DFT results

We ran r2SCAN on Tl2NbSCl5 [I4mm] and found that its computed bandgap energy is 1.99 eV.
When BaMg$_{2}$Si$_{2}$O$_{7}$ [C2/c] ((001) in-plane biaxial strain of +1.5%) is calculated with PET-MAD-S 1.6 (machine-learned potential), the minimum optical phonon frequency ω$_{min}$ at the Γ point (imaginary modes negative) is 53.38 1/cm.
We ran PBEsol on CuInSbSe$_{4}$ [Imma] and found that its formation enthalpy is -0.28 eV per atom.
We ran PBEsol on NpCu$_{4}$Al$_{8}$ [I4/mmm] ((001) in-plane biaxial strain of +4.5%) and found that its mean atomic volume is 15.8 Å^3/atom.
We ran r2SCAN on La3In4Ge2 [C2/m] and found that its mean atomic volume is 27.9 Å^3/atom.
We ran HSE06+BSE on C$_{2}$H$_{7}$N$_{3}$O$_{2}$ [P$\bar{1}$] and found that its E$_{b}$ (lowest direct exciton) is 3.261 eV and its energy of the first bright exciton is 4.340 eV.
When W$_{4}$Mo$_{3}$ [R$\bar{3}$m] ((0001) in-plane biaxial strain of +2.4%) is calculated with r2SCAN-L, the average DOS within approximately ±0.2 eV of the Fermi level is 0.492 states/eV per atom.
We ran MACE-MPA-0 (machine-learned potential) on CoPtCu5 [R3m] and found that its formation enthalpy is 0.03 eV per atom.
We ran MACE-MPA-0 (machine-learned potential) on SiGe$_{3}$C [Imm2] and found that its formation enthalpy is 0.36 eV per atom.
We ran PET-OMAD-S (machine-learned potential) on RbHgTlCl$_{6}$ [P312] and found that its bulk modulus K is 15 GPa.
When ordered Sr$_{2}$Mg$_{0.5}$Zn$_{0.5}$Sb$_{2}$ [Cm] (+1.5% (001) biaxial strain, out-of-plane dimension fixed) is calculated with HSE06, the computed bandgap energy is 1.17 eV.
We ran PBEsol on TaSi$_{3}$C$_{4}$ [Amm2] (external pressure of 3 GPa) and found that its mean atomic volume is 11.2 Å^3/atom.
When diiron silicide [P$\bar{3}$m1] ((0001) in-plane biaxial strain of -1%) is calculated with r2SCAN, the average DOS within approximately ±0.2 eV of the Fermi level is 0.384 states/eV per atom, the spin polarization near the Fermi level is 64.26 % and the maximum site-projected spin moment is 2.752 μ_B.
When K$_{2}$MnBr$_{4}$ [I4/mmm] is calculated with LDA (remark: not the ground state), the computed bandgap energy is 0.65 eV.
We ran revPBE0 on Lu$_{2}$ScAuO$_{6}$ [P$\bar{1}$] and found that its computed bandgap energy is 4.26 eV.
We ran HSE06 on Sr$_{2}$MnGa$_{2}$O$_{6}$ [R$\bar{3}$m] (external pressure of 5 GPa) and found that its maximum site-projected spin moment is 3.126 μ_B.
We ran PBEsol on PtAuPb$_{2}$ [Pmma] (remark: doubtful: it relaxed to a cell whose proportions differ from the given one's by over 8%) and found that its computed bandgap energy is 0.00 eV.
When Ti$_{8}$Ru$_{3}$Ag [P4/mmm] is calculated with HSE06, the computed bandgap energy is 0.00 eV.
We ran PBEsol on RuPd$_{3}$Co$_{2}$Si$_{3}$ [Amm2] and found that its bulk modulus K is 211 GPa.
When Sc$_{2}$BiSbO$_{6}$ [R3] is calculated with HSE06, the computed smallest direct gap is 4.481 eV.
When V$_{2}$MoTe$_{6}$ [C2/m] ([100] axis strained uniaxially by -0.75%) is calculated with rMS-RPBEl (remark: doubtful), the average DOS within approximately ±0.2 eV of the Fermi level is 0.365 states/eV per atom.
When TiAg [Pm$\bar{3}$m] is calculated with r2SCAN, the average DOS within approximately ±0.2 eV of the Fermi level is 0.760 states/eV per atom, the ⟨v$_{F}$⟩ is 3.760 10⁵ m/s, the spin polarization near the Fermi level is 10.35 % and the maximum site-projected spin moment is 0.922 μ_B.
When KMgIrCl$_{6}$ [P312] is calculated with PBEsol, the m$_{h}$* (harmonic average over directions) is 3.020 mₑ, the G$_{VRH}$ is 9.46 GPa, the E$_{Hill}$ is 24.57 GPa, the elastic modulus C$_{11}$ is 44.56 GPa and the elastic modulus C$_{12}$ is 17.96 GPa.
We ran PBEsol on IrYF$_{6}$ [R$\bar{3}$] (remark: without LO-TO splitting) and found that its highest phonon wavenumber at q = 0 (without LO–TO splitting) is 643 1/cm.
We ran PBEsol on SrCaTeO5 [Cm] and found that its min. O–1NN distance is 1.894 Å and its first-shell O bond distance (max.) is 2.051 Å.
We ran LDA on TiFeIrZn [F$\bar{4}$3m] (++−− spin pattern) and found that its total magnetic moment per atom is 0.00 μ_B/atom.
When Zn2Pb2GeO8 [C2/m] is calculated with r2SCAN, the electron effective mass m* is 0.20 mₑ.
We ran rVV10 on C$_{9}$H$_{3}$Cl$_{2}$NO$_{2}$S [C2/c] and found that its mean atomic volume is 12.7 Å^3/atom. Experiment gives C9H3Cl2NO2S (C2/c) a volume of 13.11 Å³/atom (120 K, diffraction).
When rhombohedral silver antimony telluride is calculated with HSE12 (remark: doubtful: it includes the strain energy of another functional's geometry), the relative energy E$_{rel}$ (reference: Amm2 structure) is -130.0 meV per atom.
When GeSi5 [C222] (+1.5% biaxial strain in the (001) plane) is calculated with r2SCAN, the m$_{h}$* (harmonic average over directions) is 0.208 mₑ, the energy relative to the unstrained structure is 4.927 meV per atom and the average in-plane stress (σ$_{xx}$ + σ$_{yy}$)/2 (tensile > 0) is 2.563 GPa.
When In4AsP3S8Se8 [C2] is calculated with HSE06, the computed bandgap energy is 2.60 eV.
When MgMn$_{2}$NbO$_{6}$ [P1] is calculated with PBEsol, the transverse elastic wave velocity in the polycrystal is 3.533 km/s and the θ$_{D}$ from the mean sound velocity is 534.8 K.